Calculated properties

GeSi (space group R-3m, rhombohedral) ((0001)-plane biaxial strain: -1%) was studied in Tersoff (force field), where its energy relative to the unstrained cell equals 2.715 meV/atom and its mean in-plane stress, positive in tension equals -2.071 GPa.

PtSe4Ta (space group P2/m, monoclinic) was studied in r2SCAN, where its density of states within about 0.2 eV of the Fermi level equals 0.510 states/eV per atom.

Within PET-OMat-S (machine-learned potential), C2SiV (space group P6_3mc, hexagonal) is found to have a shear modulus (Hill average) of 80.90 GPa, a Young's modulus (Hill average) of 212.7 GPa, an elastic constant C11 of 337.5 GPa, an elastic constant C12 of 108.3 GPa, an elastic constant C13 of 123.2 GPa and an elastic constant C33 of 333.9 GPa.

Within MACE-MPA-0+D3(BJ) (machine-learned potential), 1T-stannic selenide (space group P-3m1, trigonal) ((0001) biaxial strain, ε∥ = +2%, ε⊥ = 0) is found to have an energy relative to the unstrained cell of 7.527 meV/atom and a mean in-plane stress, positive in tension of 2.233 GPa.

Within PBE, CaNb2O6Ta (space group Amm2, orthorhombic) (with the lattice vectors of SrTaNb2O6) is found to have a density of states within about 0.2 eV of the Fermi level of 0.289 states/eV per atom.

Within PET-OMAD-S (machine-learned potential), AlGaIn2N4 (space group P3m1, trigonal) (P3m1 ordered phase, 10% dissimilar pairs) is found to have a volume of 13.2 Å³ per atom.

Mo3S8W (space group Pmm2, orthorhombic) ((010)-plane biaxial strain: +1%) was studied in rev-vdW-DF2, where its volume equals 18.2 Å³ per atom.

Within LDA, Br5Cs3Zn (space group I4/mcm, tetragonal) ((001)-plane biaxial strain: -1.5%) (remark: doubtful) is found to have a hole mass (harmonic mean over directions) of 2.071 m_e.

Within optB86b-vdW, a sheet of Mo2SSe3 (under an in-plane biaxial strain of +0.8%) is found to have an electron effective mass of 0.48 electron masses.

Within MACE-MPA-0+D3(BJ) (machine-learned potential), LuTaO4 (space group I-4m2) (remark: without LO-TO splitting) is found to have a highest zone-center phonon of 679 cm⁻¹.

Within PBEsol, AlGa2P3 (space group Cmc2_1, orthorhombic) (Cmc21 ordered phase, 56% dissimilar pairs) is found to have a formation energy of -0.45 eV per atom.

Al2Ba3O8Ti (space group Cm, monoclinic) was studied in MACE-MPA-0 (machine-learned potential) (remark: without LO-TO splitting), where its highest zone-center phonon equals 747 cm⁻¹.

Within PBEsol, Al5GaN3P3 (space group Cm, monoclinic) ((001)-plane biaxial strain: +0.5%) is found to have a calculated smallest direct gap of 0.366 eV.

ClMgPV (space group P4/mmm, tetragonal) ((001)-plane biaxial strain: -1.5%) was studied in PBE, where its strain normal to the (001) plane equals 0.387 %.

Within CHGNet 0.3.0+D3(BJ) (machine-learned potential), cubic lanthanum aluminium oxide (under uniaxial strain of +3% in the [110] direction) is found to have a volume of 11.0 Å³ per atom. Experimentally, unstrained LaAlO3 (Pm-3m) has a volume of 11.11 Å³/atom (diffraction).

Within PET-OMAD-S (machine-learned potential), ZrTa5C6 (space group P-3m1) is found to have a formation energy of -0.76 eV per atom.